We ran TM on MgZrRuAg in P4mm, No. 99 and found that its atomic volume is 17.6 Å3/atom. We ran PET-OMAD-S (machine-learned potential) on Sc8Zr2ZnHg in I4/mmm, No. 139 (uniaxially strained by +2% along [110]) and found that its atomic volume is 22.2 Å3/atom. We ran DFT (r2SCAN) on ZrCuSn in P6_3mc, No. 186 ((0001) in-plane biaxial strain of +1%) and found that its atomic volume is 19.0 Å3/atom. When tetragonal SrHfO3 in I4/mcm (+1.5% biaxial strain in the (110) plane) is calculated with DFT-PBEsol, the atomic volume is 13.8 Å3/atom. When C4O6 in P2_1/c, No. 14 is calculated with HSE06+D3(BJ), the atomic volume is 11.9 Å3/atom. When LaHf2Zn3In6 in C2/m, No. 12 is calculated with DFT (r2SCAN), the atomic volume is 21.4 Å3/atom. We ran r²SCAN+rVV10 on Cu2P in Fm-3m, No. 225 and found that its atomic volume is 13.3 Å3/atom. We ran vdW-DF-C09 on NbRuIrCu in Pmmm, No. 47 and found that its atomic volume is 14.0 Å3/atom. We ran BEEF-vdW on Pb3CaTe4 in Cmmm, No. 65 and found that its atomic volume is 36.0 Å3/atom. When CoPt8 in I4/mmm (at 5 GPa) is calculated with MEAM (force field), the atomic volume is 14.5 Å3/atom. We ran OFR2 on Mn5Fe in Cmmm, No. 65 (remark: doubtful) and found that its atomic volume is 11.1 Å3/atom. When SrCO3 (strontium carbonate) in R3m, No. 160 (uniaxially strained by -1% along [1-100]) is calculated with PBEsol+D3(BJ), the atomic volume is 12.0 Å3/atom. When unstrained SrCO3 (Pnma) is measured, the volume is 12.95 Å³/atom (diffraction). We ran LDA+U on NaLiZnSeS in Cm, No. 8 and found that its atomic volume is 18.0 Å3/atom. When La4Se3SAt4 in Cm, No. 8 is calculated with r²SCAN+D4, the atomic volume is 38.8 Å3/atom. We ran r²SCAN+D3(BJ) on Y2ZrN3 in P-3m1 and found that its atomic volume is 13.5 Å3/atom. We ran r²SCAN-L on LaZnSi in P-6m2, No. 187 and found that its atomic volume is 22.5 Å3/atom.